DFT results

Crystal; Symmetry; Case; Theory; Remark; Result; experiment
thiogallate-type Al2CdS4; -; -; HSE; -; calculated smallest valence-to-conduction band separation at the same k-point 4.00 eV; band gap = 3.82 eV (single crystal, 295 K, transmittance and reflectance)
Na4OBr2; I4/mmm; -; HSE; -; calculated band gap Eg 3.46 eV; -
CuRb2F4; Cmce; -; r²SCAN; the magnetic order is undecided; "largest local moment 0.76 μB; magnetisation μ0M 0.10 T; energy by which FM order is favored over the best competing order 0.0 meV per magnetic atom"; -
Li2CoF4; P1; -; r²SCAN; -; volume per atom 10.3 Å3/atom; -
Mn3TeS2; Cmcm; -; r²SCAN; -; calculated smallest valence-to-conduction band separation at the same k-point 1.22 eV; -
NaGeOsO5; C2/c; -; r²SCAN; -; magnetization M 0.00 μ_B/atom; -
Ga2NaH7; P2_1; -; r²SCAN; -; volume per atom 14.4 Å3/atom; -
Eu2PdSi3; P6/mmm; -; r²SCAN; -; "largest local moment 6.76 μB; magnetisation μ0M 0.63 T; abs((N_↑ − N_↓)/(N_↑ + N_↓)) at EF 57 %; energy by which FM order is favored over the best competing order -12 meV per magnetic atom"; -
Ta2Ni9Zn; P-3m1; -; GGA-PBEsol; -; volume per atom 11.6 Å3/atom; -
VO; Pm-3m; no spin; GGA-PBE; -; ΔHf -1.99 eV per atom; VO (face-centred cubic, Fm-3m): formation enthalpy = -431.8 kJ/mol, or -2.238 eV/atom (298 K)
BiNa2K; Fm-3m; -; r²SCAN; -; "density 4.02 g/cm³; ΔE vs. competing phases -7 meV atom⁻¹; cohesive energy Ec 1.85 eV per atom"; -
Bi2LaO4Cl; P4/mmm; -; GGA-PBE; -; volume per atom 18.4 Å3/atom; -
TiCs2F6; P-3m1; -; HSEsol; -; volume per atom 18.1 Å3/atom; volume = 18.59 Å³/atom (295 K, diffraction)
ScO2H2Br; P2_1/m; -; r2SCAN+rVV10; -; magnetization M 0.00 μ_B/atom; -
Hf4C3Br2; P-3m1; -; r2SCAN+rVV10; -; magnetization M 0.00 μ_B/atom; -
ZrGeF6; R-3; -; r²SCAN; -; "density 3.38 g/cm³; cohesive energy Ec 5.09 eV per atom"; -
cubic vacancy-ordered double perovskite SnRb2I6; -; compare: elements; RPBE; -; "RPBE equilibrium volume 53.50 Å3/atom; RPBE formation energy -0.868 eV per atom"; volume = 43.36 Å³/atom (diffraction)
BiTeCl; P63mc; -; r2SCAN with spin-orbit coupling; -; "spin splitting at the top of the valence band with the r2SCAN meta-GGA 164 meV; Rashba parameter at the VBM (r2SCAN) 1.96 eV Å; fraction of the valence-band-edge spin texture along a single axis (r2SCAN) 50 %; CB-edge spin splitting Δc from r2SCAN 99 meV; r²SCAN conduction-band-edge Rashba constant 1.74 eV Å"; -
AcLiSi; P6_3/mmc; -; r²SCAN; -; "modulus of elasticity in shear 40.2 GPa; Young's modulus of elasticity 96 GPa"; -
Mo2Mn3O8; P1; -; r²SCAN; -; "largest local moment 4.06 μB; magnetisation μ0M 0.24 T; energy by which FM order is favored over the best competing order -32 meV per magnetic atom"; -
AuPd2EuP; P4/nmm; -; r²SCAN; -; "density 10.40 g/cm³; ΔE vs. competing phases 29 meV atom⁻¹; cohesive energy Ec 4.26 eV per atom; density of states at the Fermi level 0.65 per eV per atom"; -
SnHgYb; P6_3mc; -; r²SCAN; -; "density 10.60 g/cm³; ΔE vs. competing phases -41 meV atom⁻¹; cohesive energy Ec 2.50 eV per atom; density of states at the Fermi level 0.23 per eV per atom"; -
NiCdFr2F6; P6_3/mmc; -; r2SCAN+U; -; ΔHf -2.64 eV per atom; -
PaCsF6; P-31c; -; r2SCAN+rVV10; -; volume per atom 21.6 Å3/atom; -
RbY2Te5; Fmm2; -; r2SCAN+rVV10; -; volume per atom 34.5 Å3/atom; -
BiCa2TlO6; P2_1/c; -; r²SCAN; -; volume per atom 13.8 Å3/atom; -
FeGdSi2; Cmcm; -; r²SCAN; -; "density 6.59 g/cm³; ΔE vs. competing phases 15 meV atom⁻¹; cohesive energy Ec 5.09 eV per atom; density of states at the Fermi level 0.31 per eV per atom"; -
Co12Mg2P7; P-6; -; r²SCAN; -; ΔHf -0.53 eV per atom; -
Rh4Mn3Sb3; Imm2; -; r2SCAN+rVV10; -; ΔHf -0.51 eV per atom; -
HgNa4O3; C2/m; -; r²SCAN; -; calculated band gap Eg 0.00 eV; -
Rh2TiAl; Fm-3m; -; the RPA on formation and cohesion (on PBEsol's orbitals); -; atomisation energy per atom within the random phase approximation (RPA) 5.59 eV per atom; -
KAu2Zn3; P6/mmm; -; r²SCAN; -; "density 8.59 g/cm³; cohesive energy Ec 2.25 eV per atom; density of states at the Fermi level 0.229 per eV per atom"; -